How well do first-principles methods describe aktashite (Cu6Hg3As4S12)?

Lattice constant c: calculated: GGA-PBE 9.459 Å; GGA-PBEsol 9.249 Å | experiment: 9.329 Å (aktashite); 9.36 Å (diffraction)